Compound & Space group & Case & observed & Functional & Remark & Result \\
\hline
Pb2SSe & - & sheet, +1% biaxial strain in its plane & - & DFT (PBEsol) & doubtful & hole effective mass (harmonic mean over directions) 0.183 m0 \\
potassium arsenite & Pbcm & -1% (100) biaxial strain & unstrained KAsO2 (Pbcm): volume = 18.03 Å³/atom (diffraction) & MACE-MPA-0 (machine-learned potential) & - & cell volume per atom 19 A^3/atom \\
VTi$_{2}$C$_{2}$N & P$\bar{3}$m1 & - & - & DFT (PBEsol) & - & cell volume per atom 9 A^3/atom \\
Nb2TiC3 & P-3m1 & - & - & WC & doubtful: it includes the strain energy of another functional's geometry & ΔH$_{f}$ -0.8 eV atom⁻¹ \\
cubic NaBaCeAsO6 & F-43m & (001) biaxial strain, ε∥ = -4.5%, ε⊥ = 0 & - & PBE+D3 & - & computed band-gap energy 2.3 eV \\
beta-yttrium disilicate & C2/m & uniaxial strain ε = +0.5% along [001] & - & DFT (PBE) & - & strain energy 0.112 meV/atom; σ (uniaxial, tension positive) 0.594 GPa \\
Li2NbBiO6 & R3 & - & - & DFT-LDA & - & ΔH$_{f}$ -2.1 eV atom⁻¹ \\
ordered HgS$_{0.5}$Se$_{0.5}$ & P3m1 & - & - & revPBE+D3(BJ) & - & ΔH$_{f}$ -0.1 eV atom⁻¹ \\
rubidium tetrachloropalladate & P4/mmm & +2.4% (001) biaxial strain & - & DFT (PBE) & - & strain perpendicular to the (001) plane -1.560 % \\
2H-tungsten diselenide & P6$_{3}$/mmc & - & band gap = 1.2 eV (layer-type) & HSE06 hybrid DFT & - & computed band-gap energy 1.5 eV \\
Zn4Te3Se & P-43m & - & - & DFT-LDA & - & cell volume per atom 26 A^3/atom \\
Li2CoRhO4 & C2/m & - & - & PET-OMat-S (machine-learned potential) & - & VRH shear modulus G 63.24 GPa; Young's modulus (Voigt–Reuss–Hill average) 162.5 GPa \\
IrCoGeSi & P2$_{1}$ & uniaxial strain ε = -0.75% along [100] & - & DFT (PBE) & - & first-shell Ge bond distance (max.) 3.000 angstrom; ⟨ε$_{⊥}$⟩ 0.284 % \\
Sc$_{2}$NAs & P3m1 & - & - & DFT (PBEsol) & - & hole effective mass (harmonic mean over directions) 2.758 m0 \\
MoSSe & P6$_{3}$mc & - & MoSSe (Janus 1H monolayer, P3m1): optical gap = 1.75 eV (monolayer, 77 K, photoluminescence) & DFT-LDA & - & computed band-gap energy 0.6 eV \\
ThV$_{2}$H$_{2}$ & P6/mmm & lattice parameters set to ThCu$_{2}$H$_{2}$ values & - & r2SCAN meta-GGA & - & average nearest-neighbor distance 2.067 angstrom; mean distance between the vanadium site and the 2 closest atoms 1.972 angstrom \\
platinum & - & - & shear modulus = 64 GPa (approximate, depends on sample preparation), Young's modulus = 170 GPa (fcc, 293 K), C11 = 346.7 GPa (cubic, single crystal), C12 = 250.7 GPa (single crystal, 300 K) & revTPSS & - & density of states within about 0.2 eV of the Fermi energy 1.751 states/eV per atom; average v$_{F}$ 4.366 10⁵ m/s; VRH shear modulus G 63.30 GPa; Young's modulus (Voigt–Reuss–Hill average) 177.1 GPa; second-order elastic constant C$_{11}$ 356.6 GPa; second-order elastic constant C$_{12}$ 258.9 GPa \\
MoAl & Cmme & - & - & r2SCAN meta-GGA & - & cell volume per atom 16 A^3/atom \\
FeNi$_{2}$O$_{3}$ & P$\bar{3}$m1 & - & - & WC & - & magnetic moment per atom 0.7 μ_B/atom \\
zinc indium telluride & I$\bar{4}$ & - & - & r2SCAN meta-GGA & - & cell volume per atom 34 A^3/atom \\
ordered In$_{0.75}$Ga$_{0.25}$P & Pmm2 & +1.5% (001) biaxial strain & - & r2SCAN meta-GGA & - & conduction-band effective mass 0.09 m0 \\
SnSiO4 & F-43m & - & - & DFT-LDA & - & cell volume per atom 22 A^3/atom \\
FeCoNi$_{2}$ & Pmm2 & +2.4% equibiaxial strain in (100), other strain components zero & - & MEAM (force field) & - & strain energy 16.64 meV/atom; half-trace of the in-plane stress tensor (compression negative) 9.316 GPa \\
lithium disilicate & Ccc2 & +1% (001) biaxial strain & unstrained Li2Si2O5 (Ccc2): volume = 11.23 Å³/atom (293 K, diffraction) & rigid-ion Morse (force field) & - & cell volume per atom 12 A^3/atom \\